Compound  Space group  Case  Theory  Remark  Result  experiment
rhombohedral CsGeI$_3$  -  -  PBEsol  -  calculated band gap 0.5 eV  band gap 1.53 eV
cotunnite-type PbBr2  Pnma  -  r2SCAN-L  -  lattice constant a 8.117 Å; lattice constant b 4.758 Å; lattice constant c 9.764 Å  a = 8.068, b = 4.767, c = 9.466 Å (diffraction, on the paper's own axes)
orthorhombic cesium yttrium mercury selenide CsYHgSe$_3$  Cmcm  r2SCAN+rVV10 optimized structure  evGW0  -  calculated band gap 3.0 eV  band gap 2.54 eV (orthorhombic, single crystal, (001) face, measured on (001) crystal face)
orthorhombic Gd-Ni compound GdNi  Cmcm  -  LAK  -  volume 22 Å³ per atom  volume 20.66 Å³/atom (diffraction)
cubic Mn-Pd compound MnPd  Pm$\bar{3}$m  -  vdW-DF2  in its own antiferromagnetic order  net moment 0.0 μB per atom  -
BiMnO3  C2/c  -  r²SCAN  -  energy of formation -1.7 eV per atom  -
monoclinic Tl$_2$TeI$_6$  P2$_1$/c  r2SCAN+rVV10 optimized structure  G₀W₀@r2SCAN  -  calculated least direct gap 2.56 eV  optical gap 1.47 eV (optical)
monoclinic CsH$_2$PO$_4$  P2$_1$/m  -  vdW-DF-cx  -  lattice constant a 4.919 Å; lattice constant b 6.267 Å; lattice constant c 7.875 Å; cell angle β 108.59 degrees  a = 7.899, b = 6.325, c = 4.89 Å (200 K, experimental value quoted from Frazer et al., on the paper's own axes)